| Formula | Space group | System | Functional | Remark | Result | experiment |
|---|---|---|---|---|---|---|
| CaAu3Ni2 | P6/mmm, No. 191 | - | DFT (r2SCAN) | - | elastic stiffness constant C33 225.0 GPa; elastic stiffness constant C44 55.98 GPa; maximum local spin moment 0.289 μB; isotropic Poisson ratio (VRH) 0.321; longitudinal wave speed cL in a polycrystal 4.064 km s⁻¹; transverse sound velocity vt of the polycrystalline aggregate 2.086 km s⁻¹ | - |
| HfSn3O8 | C2/m | - | DFT (PBEsol) | - | V/N 12 Å³ per atom | - |
| Ru7Ga3 | C2/m, No. 12 | - | DFT (LDA) | doubtful: it includes the strain energy of another functional's geometry | formation energy from the elements 0.0 eV per atom | - |
| tetragonal calcium titanate perovskite | - | +0.75% [110] uniaxial strain | GW (G₀W₀@HSE06) | - | computed lowest direct band-gap energy E_dir 4.373 eV | unstrained CaTiO3 (orthorhombic perovskite, Pnma): smallest direct gap 3.5 eV (Gamma-Gamma, approximate) |
| In2HfBr2I4 | C2/m, No. 12 | (100) in-plane biaxial strain of +1.5% | DFT (r2SCAN) | - | computed lowest direct band-gap energy E_dir 2.444 eV | - |
| Cu4P3Se4 | P-1, No. 2 | - | PET-OMAD-S (machine-learned potential) | - | V/N 19 Å³ per atom | - |
| BaSrRu2O6 | Imm2, No. 44 | +1.5% [001] uniaxial strain | DFT (r2SCAN) | - | N(E) within ~0.2 eV of EF 0.253 states/eV per atom; spin polarization ratio near the Fermi energy -82.59 %; maximum local spin moment 1.413 μB; strain energy 1.825 meV atom⁻¹; longitudinal stress in uniaxial tension (+) or compression (−) 3.308 GPa | - |
| Sr3CuPtO6 | C2/c, No. 15 | - | DFT (r2SCAN) | - | magnetization M 0.1 Bohr magnetons per atom | - |
| CoPd3 | R-3m, No. 166 | - | hybrid DFT (HSE06) | - | magnetization M 0.7 Bohr magnetons per atom | CoPd3 (alloy, Fm-3m): saturation moment per atom 0.85 μB (magnetic induction) |
| AsFCl2 | Cm, No. 8 | - | HSE06+D3(BJ) | doubtful: it relaxed to a cell whose proportions differ from the given one's by over 8% | V/N 26 Å³ per atom | - |
| LaSi3 | Pm-3m | - | DFT (LDA) | - | elastic stiffness constant C33 144.5 GPa; elastic stiffness constant C44 65.34 GPa; largest normal-mode wavenumber at the simulation cell's Brillouin-zone center 272.5 cm-1; isotropic Poisson ratio (VRH) 0.234; longitudinal wave speed cL in a polycrystal 5.772 km s⁻¹; transverse sound velocity vt of the polycrystalline aggregate 3.402 km s⁻¹ | - |
| Au3Cu7 | C2/m, No. 12 | under uniaxial strain of +2.4% in the [100] direction, other dimensions fixed | HISS | - | computed bandgap energy 0.0 eV | - |